Computed values

When orthorhombic tin selenide (Pnma) (uniaxial strain ε = +2.25% along [010]) is calculated with r²SCAN, the electron band mass is 0.22 mₑ.
We ran HSE06@PBE on a freestanding sheet of BiInSe3 (biaxial in-plane strain ε = +1.6%) (remark: doubtful) and found that its conduction band minimum below the vacuum level is 5.01 eV.
Experiment gives unstrained TiO2 (anatase, I41/amd) a smallest direct gap of 3.98 eV (experiment quoted from earlier work). We ran PBE on baddeleyite-type titanium dioxide (biaxially strained by -0.8% in the (001) plane) and found that its calculated smallest valence-to-conduction band gap at the same k-point is 2.352 eV.
We ran PBEsol on Ga4Al2SbPAs4 (C2) and found that its minimum first-shell distance around Ga is 2.401 angstrom and its longest Ga bond length in the first coordination shell is 2.584 angstrom.
When SnSi3 (C2) (on the lattice of GeSi3) is calculated with PBE, the mean NN distance is 2.381 angstrom and the mean distance between the tin site and the 4 closest atoms is 2.624 angstrom.
When IrPd3 (P-6m2) is calculated with LDA, the cell volume per atom is 14.1 A^3/atom.
We ran r²SCAN on Ag3CuIn8 (C222) (biaxially strained by -4.5% in the (001) plane) and found that its cell volume per atom is 20.5 A^3/atom.
In experiments on Mg0.25Zn0.75O (alloy, wurtzite, P63mc), the band gap is 3.8 eV (film, 300 K, optical absorption). We ran PBEsol on MgZn3O4 (Amm2) (biaxially strained by -2.4% in the (010) plane) and found that its calculated smallest valence-to-conduction band gap at the same k-point is 1.184 eV.